Computed values

Task: estimate the r2SCAN result for VInO4 [I4_1/amd].
Answer: crystal density 5.20 g/cm3, energy above the convex hull of competing phases 61 meV per atom and cohesive energy Ec 5.29 eV atom⁻¹
In the lab, VInO4 (phase not stated) shows a density of 4.61 g/cm³ (crystalline phase).

Task: estimate the r2SCAN result for Cd2Ca3 [P4/mbm].
Answer: magnetic moment 0.00 μ_B/atom

Q: What does r2SCAN give for CrV3P4 [P-6m2]?
A: The formation enthalpy is -0.74 eV atom⁻¹.

Q: What does PBEsol give for ScGa2O3(BO3) [P21/m]?
A: The magnetic moment is 0.00 μ_B/atom.

Task: estimate the r2SCAN result for MoBa2Li2O6 [C2/m] (no spin).
Answer: formation enthalpy -2.58 eV atom⁻¹

Task: estimate the HSE06 result for Ti2ScNaO6 [Pmn2_1].
Answer: static dielectric constant ε0 139.5

Task: estimate the r2SCAN result for AlGaRh2 [P4/mmm].
Answer: magnetic moment 0.00 μ_B/atom

Q: What does PBEsol, from the optical spectrum give for PtCaN [P4/mmm] (wavelength: 633, thickness: 10)?
A: The ħω_p (Drude) is 5.67 eV.

Q: What does PBEsol give for ZnPtGe [Pnma]?
A: The crystal density is 10.75 g/cm3 and the total DOS at the Fermi energy is 0.40 per eV per atom.

Q: What does r2SCAN+rVV10 give for SnP2S6 [R3]?
A: The static dielectric constant ε0 is 10.0.

Task: estimate the r2SCAN result for ZrK2F6 [C2/c].
Answer: volume per atom 14.4 Å³ per atom
As measured, it has a volume of 14.49 Å³/atom (295 K, diffraction).

Task: estimate the r2SCAN+rVV10 result for GeP2Br2 [P21].
Answer: magnetic moment 0.00 μ_B/atom